DFT results

1. ordered Hf2Zr0.5Ti0.5N2 [P2/m]: HSE06 calculated electronic band gap 0.0 eV
2. NbTi2Ru [P4/mmm]: rev-vdW-DF2 formation energy per atom -0.4 eV/atom
3. rhombohedral Al4C3, -0.5% uniaxial strain along [1-100]: PET-OMat-S (machine-learned potential) mean κ_lat (T = 300 K) 22.41 W/m·K, basal-plane (⊥ c) lattice thermal conductivity at T = 300 K 24.01 W/m·K, lattice contribution to the c-axis thermal conductivity at 300 K 19.22 W/m·K, average lattice thermal conductivity of the isotopically pure crystal at 300 K 22.46 W/m·K
4. monoclinic wolframite-type CuWO4 [P2/c], +3% biaxial strain in the (010) plane: HSE06 (remark: not the ground state; doubtful: two programs disagree under PBEsol) strain energy 11.76 meV/atom, average in-plane normal stress (+ tensile, − compressive) 5.458 GPa
5. WGe2 [P6222]: LAK density of states within about 0.2 eV of the Fermi energy 0.183 states/eV per atom
6. Mg2TiSn [P4/mmm]: PBEsol mean atomic volume 19 Å³ per atom
7. Zr3SiSe [Cmcm], +2.4% biaxial strain in the (001) plane: vdW-DF-cx density of states within about 0.2 eV of the Fermi energy 0.723 states/eV per atom
8. PtHg2Zn3 [P4/mmm]: r2SCAN+SOC mean atomic volume 17 Å³ per atom
9. CsLiZnO2 [I-4m2]: HSE06 calculated minimum direct band gap 4.189 eV
10. ordered CdSi1.5Ge0.5O5 [P-1]: PBEsol mean atomic volume 10 Å³ per atom
11. Au2CdPbS2Se2 [Fmm2]: vdW-DF3-opt1 (remark: doubtful: it includes the strain energy of another functional's geometry) formation energy per atom -0.2 eV/atom
12. HfPt4Se9Te [P3m1]: GFN1-xTB (tight binding) (remark: doubtful: it relaxed to a cell whose proportions differ from the given one's by over 8%) density of states within about 0.4 eV of the Fermi energy 0.601 states/eV per atom
13. PbZn4Se2Te3 [R3m]: PBEsol formation energy per atom -0.4 eV/atom
14. NiPtCuAl [Pmmm]: HSE06 ΘD (elastic) 394.7 K
15. GaVO4 [C2/m]: AM05 mean atomic volume 11 Å³ per atom
16. Cs2ScGaTe4 [C2]: r²SCAN mean atomic volume 44 Å³ per atom
17. BaSbSi [P-6m2]: HSE06 (remark: doubtful: it includes the strain energy of another functional's geometry) formation energy per atom -0.4 eV/atom
18. ordered In0.2Al0.8N [R3m]: HSE06 calculated minimum direct band gap 2.520 eV; vs measured: In0.2Al0.8N (alloy, P63mc): band gap = 4.44 eV (film, in the basal plane, 300 K, spectroscopic ellipsometry)
19. hafnon (HfSiO4), +3% biaxial strain in the (001) plane, other dimensions held: PBEsol wavenumber of the lowest-lying optical phonon at the Brillouin zone centre (negative if imaginary) 144.4 cm^-1, mean electronic dielectric constant ε∞ 3.989, direction-averaged n(0) 1.997, optical anisotropy Δn (ne − no) 0.082; vs measured: unstrained HfSiO4 (phase not stated): electronic permittivity = 3.8
20. ZrTe2S [P21/m]: rVV10 mean atomic volume 27 Å³ per atom
21. RbCd2BO3BrCl [R3]: GAM hole effective mass (harmonic mean over directions) 2.306 m₀
22. In4PAs3 [P-4m2]: PBEsol mean atomic volume 27 Å³ per atom
23. AuSn2Sb [R-3m], +2% biaxial strain in the (0001) plane: HSE06 mean atomic volume 26 Å³ per atom
24. Be8Se7O [P3m1]: PET-OMAD-S (machine-learned potential) K0 86 GPa